Calculated properties

| compound | space group | case | method | remark | result | experimental value |
|---|---|---|---|---|---|---|
| tetragonal HgInAlTe4 | I-4, #82 | - | r2SCAN | - | min. optical phonon freq. at Γ (imag. as negative) 39.77 cm^-1; mean κ_lat (T = 300 K) 1.701 W/(m K); κph(300 K) perpendicular to the c axis 1.669 W/(m K); lattice thermal conductivity parallel to c (300 K) 1.765 W/(m K); isotopically pure lattice thermal conductivity κ_pure at 300 K, averaged over x, y and z 1.712 W/(m K) | - |
| orthorhombic InS | Pnnm, #58 | - | r2SCAN | doubtful: two programs disagree under PBEsol | average linear CTE at 300 K 7.067 ×10⁻⁶ K⁻¹ | - |
| hexagonal SrBaNI | P63mc, #186 | - | r2SCAN | - | ΔHf -1.4 eV/atom | - |
| orthorhombic InAlSb2 | Pmm2, #25 | - | r2SCAN | - | density ρ 4.969 g/cm³; average distance from each atom to its closest neighbor 2.734 Å; lattice constant a 4.498 Å; unit-cell parameter b 4.498 Å; lattice constant c 19.09 Å; ⟨d⟩ from the Sb site to its 4 NNs 2.756 Å | - |
| NbW3Se7Te | P3m1 | - | rVV10 | - | density of states N(E) averaged over approximately EF ± 0.4 eV 0.297 states/eV per atom; modulus of rigidity (Hill average) 30.37 GPa; Young's modulus (Voigt–Reuss–Hill average) 75.63 GPa; c11 157.3 GPa; c12 38.62 GPa; c13 13.83 GPa | - |
| cubic Ag2SnH6 | Fm-3m, #225 | - | PET-OMat-S (machine-learned potential) | - | min. optical phonon freq. at Γ (imag. as negative) -923.8 cm^-1 | - |
| SnGe4SSe4 | R3m | -2% uniaxial strain along [0001] | r2SCAN | - | lattice constant a 3.951 Å; lattice constant c 53.01 Å; density ρ 5.263 g/cm³; average distance from each atom to its closest neighbor 2.648 Å; minimum distance from Se to its nearest neighbors 2.639 Å; longest Se–X distance (X = first-shell neighbor) 3.136 Å | - |
| orthorhombic Ta4NiPd5 | Cmmm, #65 | - | LDA | doubtful: it includes the strain energy of another functional's geometry | ΔHf -0.3 eV/atom | - |
| hexagonal ZnCdO2 | P-6m2, #187 | - | PBEsol | - | density of states N(E) averaged over approximately EF ± 0.4 eV 0.142 states/eV per atom; highest Γ-point phonon frequency of the simulation cell 548.2 cm^-1 | - |
| monoclinic CdNb2O6 | C2/m, #12 | - | PBEsol+SOC | - | calculated band-gap energy 3.5 eV | - |
| monoclinic Cd2Hg3STe4 | Cm, #8 | - | MACE-MPA-0 (machine-learned potential) | - | ΔHf -0.3 eV/atom | - |
| tetragonal TiRh4Zn2Mg | P4/mmm, #123 | - | PBEsol | - | electron-phonon resistivity at 300 K 10 μΩ·cm | - |
| TiW2C2 | Immm | - | SevenNet-0 (machine-learned potential) | - | V/N 12 Å^3/atom | - |
| rhombohedral MoS2 | - | ε_[0001] = +2%, uniaxial | r2SCAN+D3(BJ) | - | V/N 18 Å^3/atom | unstrained MoS2 (R3m): volume 17.68 Å³/atom (diffraction) |
| hexagonal Sr2PtAl2Ga | P-6m2, #187 | - | rSCAN | - | density of states N(E) averaged over approximately EF ± 0.2 eV 0.628 states/eV per atom | - |
| tetragonal YHfZn4 | P4/mmm, #123 | at the lattice parameters of YHfCu4 | PBEsol | - | ρλ along the c-axis 8.477 10⁻¹⁶ Ω m² | - |
| monoclinic CaP4 | P21/c, #14 | - | r2SCAN | - | V/N 23 Å^3/atom | - |
| lithium niobate-type ZnGeO3 | - | - | AFQMC | - | crystal binding energy relative to isolated atoms 4.488 eV/atom | - |
| triclinic TiNbSi4 | P-1, #2 | - | MACE-MPA-0 (machine-learned potential) | - | transverse elastic wave velocity in the polycrystal 4.344 km s⁻¹; elastic-constant Debye temperature TD 588.0 K | - |
| trigonal BaNiZnF6 | P312, #149 | - | PBEsol | - | ΔHf -2.6 eV/atom | - |
| rhombohedral CsNa2Au3Bi2 | R-3m, #166 | - | optPBE-vdW | doubtful: it relaxed to a cell whose proportions differ from the given one's by over 8%; without LO-TO splitting | highest Γ-point phonon frequency 154 cm^-1 | - |
| hexagonal Sr2CuGa3 | P-6m2, #187 | - | SevenNet-0 (machine-learned potential) | - | c44 11.10 GPa; Voigt-Reuss-Hill Poisson ratio ν_VRH 0.355; longitudinal sound velocity vl (polycrystalline) 3.194 km s⁻¹; transverse elastic wave velocity in the polycrystal 1.516 km s⁻¹; elastic-constant Debye temperature TD 172.6 K | - |
| rhombohedral VO | R-3m, #166 | - | TM | - | V/N 9 Å^3/atom | VO (Fm-3m): volume 8.74 Å³/atom (diffraction) |
| tetragonal Co2NiAl | P4/mmm, #123 | - | BEEF-vdW | - | density of states N(E) averaged over approximately EF ± 0.2 eV 1.176 states/eV per atom; average vF 1.807 10⁵ m/s; spin polarization ratio near the Fermi energy -79.65 %; maximum site-projected spin moment 1.418 μB | - |
| rhombohedral In4SSe3Te2 | R3m, #160 | at the lattice parameters of Sb4SSe3Te2 | rVV10 | - | min. optical phonon freq. at Γ (imag. as negative) -73.96 cm^-1 | - |
| orthorhombic Al4AsSb3 | Amm2, #38 | at p = 3 GPa | PBEsol | without LO-TO splitting | highest Γ-point phonon frequency 364 cm^-1 | - |
| rhombohedral LiSc2NbO6 | R3, #146 | +4.5% equibiaxial strain in (0001), other strain components zero | PBEsol | - | calculated band-gap energy 3.6 eV | - |
| rhombohedral HgGeSb2 | R-3m, #166 | at the lattice parameters of InGeSb2 | LAK | - | density of states N(E) averaged over approximately EF ± 0.2 eV 0.590 states/eV per atom; average vF 8.717 10⁵ m/s | - |
| Cd3Be2S4Se | R3m | - | r2SCAN | - | min. optical phonon freq. at Γ (imag. as negative) 22.06 cm^-1 | - |
| rhombohedral WSSe | R3m, #160 | - | r2SCAN+rVV10 | - | V/N 19 Å^3/atom | - |
| tetragonal W2SnP | P4mm, #99 | - | PET-OMAD-S (machine-learned potential) | - | min. optical phonon freq. at Γ (imag. as negative) 111.4 cm^-1 | - |
| CuGaW2O6 | R3 | +1.6% biaxial strain in the (0001) plane | PBEsol+DMFT | - | highest long-lived on-site d-electron moment in the paramagnetic (PM) phase 0.003 μB; largest instantaneous d-shell magnetic moment 0.208 μB; quasiparticle mass renormalization 1.000 | - |